RPBE run on Pb2HgF6 (I4/mmm) finished: theoretical smallest direct gap = 3.006 eV
HSE06@PBE run on lithium hydride (LiH) (Fm-3m), -3% strain applied along the [110] axis finished: theoretical smallest direct gap = 3.893 eV
PBE0+D3(BJ)-ATM run on ZnCdGaSc3O8 (R3m), with the lattice vectors of ZnCdGaAl3O8 finished: theoretical smallest direct gap = 6.082 eV
GW (G₀W₀@PBE) run on lanthanum lutetium oxide (LaLuO3) (P3m1), +0.75% (0001) biaxial strain (remark: doubtful: the result may have an error that comes from the set-up or the analysis) finished: theoretical smallest direct gap = 5.466 eV [measured: unstrained LaLuO3 (perovskite, Pnma): optical gap = 5.6 eV]
HSE06 hybrid DFT run on MgSnSSe (R3m), on the lattice of MgPbSSe finished: theoretical smallest direct gap = 1.212 eV
DFT-LDA run on Tl2TeCl6 (Fm-3m) finished: theoretical smallest direct gap = 2.399 eV
HSE06@PBE run on InGa3O6 (R-3) finished: theoretical smallest direct gap = 3.792 eV [measured: In0.5Ga1.5O3 (alloy, monoclinic beta-Ga2O3 type (dominant), C2/m): band gap = 4.55 eV (film)]
HSE06@PBE run on LiSbO2 (P4mm), -0.8% strain applied along the [110] axis (remark: doubtful: the step to a band edge, which was taken from another method's bands, may not hold here) finished: theoretical smallest direct gap = 2.225 eV
WC run on ordered Na0.25Li1.75O (P-43m) finished: theoretical smallest direct gap = 4.334 eV
GW (G₀W₀@PBE) run on cubic perovskite potassium trifluoromagnesate (Pm-3m), +1% biaxial (110) strain at constant perpendicular cell length finished: theoretical smallest direct gap = 11.23 eV
r2SCAN meta-GGA run on AgLiNb2O6 (R3) finished: theoretical smallest direct gap = 2.528 eV
HSE06@PBE run on ordered Mg0.25Cd0.75Te (P3m1), +3% strain applied along the [11-20] axis finished: theoretical smallest direct gap = 1.526 eV
SCAN run on Mg2AsI (R3m), -1.5% uniaxial strain along [11-20] finished: theoretical smallest direct gap = 1.139 eV
DFT (PBEsol) run on ScInN2 (Pm), -1.5% uniaxial strain along [100] finished: theoretical smallest direct gap = 1.485 eV
WC run on ordered InSe0.5S0.5, sheet finished: theoretical smallest direct gap = 1.527 eV
r²SCAN0 run on nickel(IV) oxide (NiO2) (R-3m) finished: theoretical smallest direct gap = 3.792 eV
HSE06@PBE run on Na2ZnSiO4 (Pc) finished: theoretical smallest direct gap = 5.326 eV
mBJ run on Hf2ZrGeO8 (Cm), on the lattice of Hf2TiGeO8 finished: theoretical smallest direct gap = 5.543 eV
GW (G₀W₀@LDA) run on 2H-SiC (P63mc), -0.5% biaxial strain in the (0001) plane finished: theoretical smallest direct gap = 5.037 eV [measured: unstrained SiC (cubic, F-43m): smallest direct gap = 6.0 eV (300 K)]
r2SCAN meta-GGA run on ZnHgSSe (Pmm2), +3% (001) biaxial strain finished: theoretical smallest direct gap = 0.543 eV
r2SCAN meta-GGA run on zinc(II) chloride (ZnCl2) (R-3m), with the lattice vectors of NiCl2 finished: theoretical smallest direct gap = 4.915 eV
PBE+D4 run on NaLi2H3 (P-3m1), +2% strain applied along the [11-20] axis finished: theoretical smallest direct gap = 3.820 eV
PW91 run on ordered SnS1.75Se0.25 (R3m) finished: theoretical smallest direct gap = 0.923 eV
HSE06 hybrid DFT run on c-boron monophosphide finished: theoretical smallest direct gap = 4.357 eV [measured: BP (F-43m): smallest direct gap = 4.25 eV (film, photo- and electroreflectance)]
DFT (PBEsol) run on Pb2HfTiO6 (P4/mmm) finished: theoretical smallest direct gap = 1.624 eV
HSE06@PBE run on Ga5AlP4As2 (P3m1), -0.8% strain applied along the [11-20] axis finished: theoretical smallest direct gap = 1.539 eV
DFT (PBE) run on WS2, sheet, +0.5% uniaxial strain along a shortest lattice vector finished: theoretical smallest direct gap = 1.828 eV
DFT (PBE) run on BaSrHf2O6 (P4/mmm), +1.6% biaxial strain in the (110) plane finished: theoretical smallest direct gap = 3.859 eV
B3LYP run on Ba2ZrTiO6 (Amm2) finished: theoretical smallest direct gap = 4.964 eV
rVV10 run on WCr3O12 (Pm), with the lattice vectors of WMo3O12 (remark: doubtful) finished: theoretical smallest direct gap = 0.998 eV
DFT (PBEsol) run on HInO2 (Pmn21) finished: theoretical smallest direct gap = 1.682 eV [measured: optical gap = 3.7 eV (at an unstated temperature, by diffuse reflectance, on a powder)]
HSE06 hybrid DFT run on ordered Hg0.5Zn0.5Se (P3m1) finished: theoretical smallest direct gap = 0.670 eV